tetragonal BaTiO<sub>3</sub> in P4mm, at a pressure of 8 GPa / GW (G₀W₀@PBE) / calculated band gap 3.29 eV; vs measured: BaTiO3 (P4mm) at ambient pressure: band gap 3.05 eV (ceramic, 298 K)
ordered Sc<sub>0.8</sub>In<sub>0.2</sub>N in C2/m / DFT (PBEsol) / calculated band gap 0.68 eV
YScSi<sub>2</sub>O<sub>7</sub> in C2 / HSE03 / calculated band gap 6.39 eV
Ge2HfNbO6 in P4/mmm / r2SCAN+rVV10 / calculated band gap 0.00 eV
magnesium tantalum niobium oxide MgTaNbO<sub>6</sub> in P4<sub>2</sub>nm / mBJ / calculated band gap 3.44 eV
ordered In<sub>0.5</sub>Ga<sub>0.5</sub>P<sub>0.5</sub>As<sub>0.5</sub> in P3m1, applied [1-100]–[11-20] shear of +1.8% / DFT-LDA / calculated band gap 0.00 eV
rutile SnO2 in P42/mnm, +2% biaxial strain in the (001) plane / HSE06@PBE / calculated band gap 2.17 eV; vs measured: SnO2 (P42/mnm): band gap 3.5 eV (n-type electrode)
ordered Ti<sub>0.5</sub>Zr<sub>0.5</sub>O<sub>2</sub> in R-3m, at a pressure of 5 GPa / LAK / calculated band gap 2.32 eV; vs measured: Ti0.5Zr0.5O2 (alloy, Pbcn) at ambient pressure: band gap 3.65 eV (diffuse reflectance at room temperature)
platinum palladium silicide PtPdSi in P3m1, applied [1-100]–[0001] shear of +4.5% / DFT (PBEsol) / calculated band gap 0.00 eV
ordered MgGe<sub>0.5</sub>Si<sub>0.5</sub>O<sub>3</sub> in R3, -3.6% (0001) biaxial strain / HSE06@PBE / calculated band gap 7.20 eV
cristobalite-type BAsO<sub>4</sub> in I-4, -1.5% (110) biaxial strain / BLYP / calculated band gap 4.60 eV
sodium lanthanum tin oxide NaLaSn<sub>2</sub>O<sub>6</sub> in I-42m / HSE06@PBE / calculated band gap 3.25 eV
SbTaO<sub>4</sub> in Cmmm / DFT (PBEsol) (remark: doubtful) / calculated band gap 0.89 eV; vs measured: SbTaO4 (phase not stated): band gap 3.7 eV (powder)
4H-SiC, applied [11-20]–[1-100] shear of +2.4% / HSE06@PBE / calculated band gap 3.00 eV; vs measured: unstrained SiC (4H, P63mc): band gap 3.2 eV (scanning tunnelling spectroscopy)
Sn2Si3C4Ge in Cm, +3% biaxial strain in the (001) plane / DFT (PBEsol) / calculated band gap 0.00 eV
lead titanium oxide PbTiO<sub>3</sub> in R3m / HSE03 / calculated band gap 3.09 eV
tin platinum selenide Sn<sub>4</sub>PtSe<sub>10</sub> in P-3m1, +1% uniaxial strain parallel to [11-20] / r2SCAN+rVV10 (remark: doubtful: the gap is so narrow that the bands may be crossed or inverted) / calculated band gap 0.11 eV
magnesium sulfide MgS<sub>2</sub> in R-3m / GW (G₀W₀@PBE) / calculated band gap 2.41 eV
HfTi2N3 in P-3m1 / DFT (PBE) / calculated band gap 0.00 eV
CdCl2 in Pnnm / SCAN / calculated band gap 3.28 eV; vs measured: CdCl2 (phase not stated): band gap 6.7 eV (35 K, approximate, onset of interband transition above exciton peak, reflectance)
TiCrN2 in P-3m1 / DFT (PBEsol) / calculated band gap 0.00 eV
cubic CsSnBr<sub>3</sub> in Pm-3m / HSE06 hybrid DFT / calculated band gap 0.59 eV
LaLuTaNbO<sub>8</sub> in P2, +1% (010) biaxial strain / DFT (PBEsol) / calculated band gap 3.51 eV
rock-salt SrSe in Fm-3m, at a pressure of 4 GPa / HSE06@PBE / calculated band gap 2.98 eV; vs measured: SrSe (NaCl structure, Fm-3m) at ambient pressure: band gap 3.81 eV (2 K, indirect, X-Gamma)